Computed values

MACE-MPA-0 (machine-learned potential) predicts that AlZrCSi (P4/mmm) has a bulk elastic modulus of 113 GPa.
DFT-PBEsol predicts that face-centered cubic Au (under 12 GPa pressure) has an average DOS within approximately ±0.2 eV of the Fermi level of 0.273 states/eV per atom, an average Fermi velocity of 13.62 10⁵ m/s, a G$_{VRH}$ of 35.08 GPa, a Young's modulus (Voigt–Reuss–Hill average) of 100.4 GPa, an elastic stiffness c11 of 265.1 GPa and an elastic stiffness c12 of 229.2 GPa. In experiments on Au (Fm-3m) at ambient pressure, the Young's modulus is 79 GPa (annealed) and the C12 is 161 GPa. In experiments on Au (fcc, Fm-3m) at ambient pressure, the shear modulus is 27.6 GPa (293 K) and the C11 is 189 GPa.
DFT-PBEsol predicts that YPtAs (F-43m) has a mean atomic volume of 21.2 Å3/atom.
DFT-r2SCAN gives HfTiC (R3m) (remark: doubtful) a Hf-site bond length averaged over the 3 nearest neighbours of 2.267 Å.
r2SCAN+D3(BJ)-ATM gives LaAuGe (P6$_{3}$mc) (remark: doubtful) an average DOS within approximately ±0.2 eV of the Fermi level of 0.179 states/eV per atom.
PET-OMAD-S (machine-learned potential) predicts that half-Heusler LiZnP ([111] axis strained uniaxially by -2.25%) has a mean atomic volume of 15.0 Å3/atom. As measured, unstrained LiZnP (F-43m) has a volume of 16.08 Å³/atom (diffraction).
DFT-PBEsol predicts that AlB$_{3}$N$_{4}$ (P$\bar{4}$m2) has a bulk elastic modulus of 321 GPa.
DFT-PBE gives fluorite-type ScH2 (Fm-3m) a bulk elastic modulus of 103 GPa. Experimentally, it has a bulk modulus of 114 GPa.
PBE+D3(BJ) gives Ca$_{2}$N (R$\bar{3}$m) an average DOS within approximately ±0.2 eV of the Fermi level of 0.298 states/eV per atom and an average Fermi velocity of 4.613 10⁵ m/s.
DFT-PBEsol predicts that TiWAl$_{2}$ (P4/mmm) (at the lattice parameters of TiCuAl$_{2}$) has a ⟨d$_{NN}$⟩ of 2.675 Å and a W-site bond length averaged over the 12 nearest neighbours of 2.733 Å.
DFT-PBE predicts that ordered Ge$_{0.5}$Si$_{0.5}$C (P$\bar{4}$m2) ((100)-plane biaxial strain: +2%) has a strain energy of 13.20 meV per atom and a mean in-plane stress σ$_{∥}$ (positive = tensile) of 9.041 GPa.
DFT-r2SCAN predicts that cubic BaCl$_{2}$ (Fm$\bar{3}$m) has a mean atomic volume of 32.9 Å3/atom. Measurements on it find a volume of 32.95 Å³/atom (diffraction).
GW (G₀W₀@PBE) predicts that B1 SrO (under 12 GPa pressure) has a calculated electronic band gap of 4.83 eV. Experimentally, SrO (Fm-3m) at ambient pressure has a band gap of 5.8 eV.
DFT-r2SCAN gives Ta$_{2}$NbN$_{3}$ (R32) ((0001)-plane biaxial strain: +3.6%) a mean atomic volume of 11.5 Å3/atom.
DFT-r2SCAN gives Lu (P63/mmc) (-1% uniaxial strain along [0001]) an electrical resistivity at 300 K of 47.8 μΩ·cm. As measured, unstrained Lu (hcp, P63/mmc) has a resistivity of 58.2 μΩ cm (298 K).
DFT-PBEsol gives SrGaSiH (P3m1) ((0001)-plane biaxial strain: +1.2%) a shear sound speed (polycrystalline) of 3.221 km/s and an elastic-constant Debye temperature T$_{D}$ of 400.4 K.